First-principles data

Compound  Space group  Case  Method  Remark  CBM depth below vacuum [eV]  experiment
ScSbSe2Te  -  sheet  DFT-PBEsol  doubtful  4.07  -
monoclinic In6As5Sb  Cm  (010) surface, 19.6 Å film  DFT-PBEsol  -  4.44  -
rutile TiO2  -  (001) surface, 4.4 Å film  PBE+U  -  3.23  TiO2 (rutile, P42/mnm): electron affinity 3.9 eV (approximate)
trigonal CdPbSeTe  P3m1  (11-20) surface, 11.6 Å film  HSEsol  -  3.56  -
cubic Cu2O  Pn-3m  (111) surface, 10.0 Å film  HSE03  -  4.01  Cu2O (cuprite, Pn-3m): electron affinity 3.2 eV
InP  -  (110) film, about 8 Å thick, with As for the outermost P  DFT (LDA)  -  4.07  -
hexagonal ZrSiC2  P6_3mc  (11-20) surface, 8.2 Å film  DFT-PBE  -  2.73  -
4H-ZnS  -  (10-10) surface, 16.7 Å film  HSEsol  -  3.69  ZnS (phase not stated): electron affinity 3.9 eV (300 K)
orthorhombic HInO2  Pmn2_1  (100) surface, 8.2 Å film  DFT-PBEsol  -  4.75  -
1T-SnSe2  P-3m1  2D slab, 4 layers  HSE03  -  5.23  SnSe2 (P-3m1): electron affinity 5.18 eV (n-type)
rock-salt CaO  Fm-3m  (110) surface, 10.2 Å film  PBE+D3(BJ)  -  1.44  CaO (Fm-3m): electron affinity 0.8 eV (approximate)
monoclinic SnPtSe4  P2/m  2D slab, 2 layers  DFT (LDA)  -  4.93  -
CdI2-type HfS2  -  2D slab, 3 layers  PBE0@PBE  -  4.46  -
orthorhombic YSc2N3  Cmcm  (001) surface, 11.7 Å film  B3LYP  -  2.34  -
PdTeSe  P3m1  (11-20) surface, 3.9 Å film  DFT-PBEsol  -  4.12  -
rock-salt CaTe  -  (110) surface, 11.1 Å film  revPBE  -  2.73  CaTe (Fm-3m): electron affinity 3.53 eV (temperature dependence of conductivity and thermionic emission)